Simulation summary

Within PBEsol, HfGeN<sub>2</sub> (P4/mmm) is found to have a bulk modulus of 205 GPa. RuNiGe<sub>2</sub> (P4/mmm) was studied in SevenNet-l3i5 (machine-learned potential), where its bulk modulus equals 166 GPa. Within EAM (force field), Co3Fe (Pm-3m) is found to have a bulk modulus of 161 GPa. Within MACE-MPA-0 (machine-learned potential), fcc Ru is found to have a bulk modulus of 322 GPa. In the lab, Ru (P63/mmc) shows a bulk modulus of 320 GPa. Within rigid-ion Morse (force field), SnSiO<sub>4</sub> (Imm2) is found to have a bulk modulus of 84 GPa. Within SevenNet-0+D3(BJ) (machine-learned potential), K2PdF6 (Fm-3m) is found to have a bulk modulus of 26 GPa. Cs<sub>2</sub>SnBr<sub>6</sub> (Fm-3m) (cell parameters taken from Cs<sub>2</sub>SnI<sub>6</sub>) was studied in PET-MAD-S 1.6 (machine-learned potential), where its bulk modulus equals 3 GPa. Pb2SnTe4 (Ama2) was studied in MACE-MPA-0 (machine-learned potential), where its bulk modulus equals 15 GPa. W<sub>2</sub>MoSi<sub>6</sub> (C2/m) was studied in PBEsol, where its bulk modulus equals 228 GPa. Within EAM (force field), Pd<sub>3</sub>PtNi<sub>8</sub> (C2/m) is found to have a bulk modulus of 174 GPa. Heusler ZrCu2Al (Fm-3m) was studied in PBE, where its bulk modulus equals 129 GPa. Within r2SCAN, In<sub>4</sub>GaAlN<sub>6</sub> (P3m1) is found to have a bulk modulus of 155 GPa. Within BLYP, MgAg<sub>2</sub>SiS<sub>4</sub> (I-4) is found to have a bulk modulus of 51 GPa. FeSi-type OsSi (P2<sub>1</sub>3) was studied in PBE, where its bulk modulus equals 212 GPa. Within optB88-vdW, TiMo (Cmmm) is found to have a bulk modulus of 182 GPa. Within SevenNet-l3i5 (machine-learned potential), GdYTe2 (P-6m2) is found to have a bulk modulus of 59 GPa. Within PBEsol, antifluorite Mg2Sn (Fm-3m) is found to have a bulk modulus of 44 GPa. In the lab, Mg2Sn (Fm-3m) shows a bulk modulus of 41.3 GPa (Voigt average from measured stiffnesses). GeSnS<sub>4</sub> (I-4) was studied in PBEsol, where its bulk modulus equals 17 GPa. half-Heusler VFeSb was studied in SevenNet-l3i5 (machine-learned potential), where its bulk modulus equals 208 GPa. Within r2SCAN, TaAs (I4<sub>1</sub>md) is found to have a bulk modulus of 187 GPa. Within LDA, zinc-blende BP (F-43m) is found to have a bulk modulus of 175 GPa. When it is measured, the bulk modulus is 173 GPa (zinc blende, elastic measurements). Ge<sub>2</sub>Sc<sub>2</sub>Te<sub>5</sub> (P-3m1) was studied in LDA, where its bulk modulus equals 41 GPa. TiS2 (P-3m1) (on the lattice of SnS2) was studied in PBE+D3(BJ), where its bulk modulus equals 10 GPa. In the lab, TiS2 (P-3m1) shows a bulk modulus of 45.9 GPa (by x-ray diffraction under pressure). Within PBE, Ge<sub>3</sub>Si (P-4m2) is found to have a bulk modulus of 68 GPa.